DFT results

CdSnO3 (No. 12) by PBE0@PBE → calculated direct gap Eg,dir 2.957 eV [experiment: CdSnO3 (Pnma): band gap 3.0 eV (powder)]
GaAlSb2 (No. 156) by GW (G0W0 from PBE) → calculated direct gap Eg,dir 0.737 eV
Li3InN2 (No. 141) by DFT (LDA) (remark: doubtful: the gap is so narrow that the bands may be crossed or inverted) → calculated direct gap Eg,dir 0.091 eV
Al4Te2SeS (No. 156) by HSE06@PBE → calculated direct gap Eg,dir 1.953 eV
YSc3AlN5 (Imm2), -1.2% biaxial strain in the (010) plane by mBJ → calculated direct gap Eg,dir 1.701 eV
Ag2CO3 (P21/m), -2.4% uniaxial strain along [010], other dimensions held by HSE06@PBE → calculated direct gap Eg,dir 2.638 eV
Cs3K3O2Br2 (No. 69) by HSE06@PBE → calculated direct gap Eg,dir 1.899 eV
Al3BN4 (No. 6), under an applied pressure of 4 GPa by DFT-PBE → calculated direct gap Eg,dir 4.309 eV
Ba3TiO5 (No. 140), biaxial ε∥ = -1%, (110) plane by DFT-PBE → calculated direct gap Eg,dir 2.771 eV
HgZnSeTe (No. 25) by DFT-HSE06 → calculated direct gap Eg,dir 0.676 eV
MgZnO2 (No. 31) by AM05 → calculated direct gap Eg,dir 1.971 eV [experiment: MgZnO2 (alloy, P63mc): band gap 4.5 eV (film)]
Ge4SSe3 (Pm), +3.6% biaxial strain in the (001) plane by HSE06@PBE → calculated direct gap Eg,dir 1.535 eV
Pb2CrMoO8 (No. 119), fixed Ca2CrMoO8 cell by DFT-PBE (remark: doubtful) → calculated direct gap Eg,dir 1.262 eV
WMoO4 (P-6m2), -1% biaxial strain in the (0001) plane by HSE06@PBE → calculated direct gap Eg,dir 2.125 eV
Cs2Ag4Cl4IBr (No. 6), under uniaxial strain of -2.4% in the [001] direction by HSE06@PBE → calculated direct gap Eg,dir 3.339 eV
SrSc2HfO6 (R32) by PBE0 → calculated direct gap Eg,dir 5.201 eV